In the lab, SbNbO4 (Pna21) shows a band gap of 3.1 eV (powder). With DFT (LDA), we obtain for SbNbO₄ (P1̄) a computed smallest direct gap of 2.192 eV.
Calculations on AlB₂N₃ (Imm2) (under +0.75% shear between [010] and [001]) with HSE06@PBE yield a computed smallest direct gap of 4.728 eV.
In experiments on La2O3 (C-form, Ia-3), the optical gap is 5.6 eV (film, onset of strong absorption, UV absorption edge). With GW (G0W0 from PBEsol), we obtain for hexagonal La₂O₃ (P3̄m1) (-1% uniaxial strain parallel to [0001]) a computed smallest direct gap of 5.555 eV.
With PBE0@PBE, we obtain for InGa₂AlO₆ (R3) (biaxial ε∥ = -0.5%, (0001) plane) a computed smallest direct gap of 4.872 eV.
Experiment gives WSe2 (P63/mmc) a smallest direct gap of 1.78 eV (2H, single crystal, 117 K, A exciton series limit, n = 2 to 5, thickness above 200 nm, exciton absorption series). With HSE06@PBE, we obtain for 2H-WSe₂ (P6₃/mmc) a computed smallest direct gap of 1.982 eV.
With r²SCAN0+D4, we obtain for Al₅P₃As₂ (R3m) a computed smallest direct gap of 4.035 eV.
With HSE06@PBE, we obtain for HgZnS₂ (P3m1) (biaxial ε∥ = -1.2%, (0001) plane) a computed smallest direct gap of 1.432 eV.
With HSE06@PBE, we obtain for CO₂ (P6₂22) a computed smallest direct gap of 8.803 eV.
Calculations on SnWO₅ (Pmc2₁) (+1% uniaxial strain parallel to [001]) with HSE06@PBE yield a computed smallest direct gap of 3.641 eV.
With DFT (LDA), we obtain for KScHf₂O₆ (Amm2) a computed smallest direct gap of 3.578 eV.
With DFT (LDA), we obtain for SnZnS₂ (Pm) (biaxial ε∥ = -1.5%, (010) plane) a computed smallest direct gap of 0.395 eV.
With GLLB-SC, we obtain for alpha-CsSnI₃ a computed smallest direct gap of 0.791 eV.
Calculations on Zn₂SSe (P3m1) (uniaxially strained by +1.5% along [112̄0], zero transverse strain) with HSE06@PBE yield a computed smallest direct gap of 2.310 eV.
With HSE06@PBE, we obtain for Ge₂Ga₂O₅ (P3̄m1) a computed smallest direct gap of 1.871 eV.
With PBE+D3(BJ), we obtain for t-BaSnF₄ ((001)-plane biaxial strain: -2.4%, cell clamped out of plane) a computed smallest direct gap of 3.488 eV.
In the lab, BN (hexagonal (layered), P63/mmc) shows a smallest direct gap of 6.42 eV (film, 300 K, photocurrent excitation spectroscopy). With GW (G0W0 from PBE), we obtain for hexagonal BN (-1% uniaxial strain parallel to [112̄0]) a computed smallest direct gap of 5.185 eV.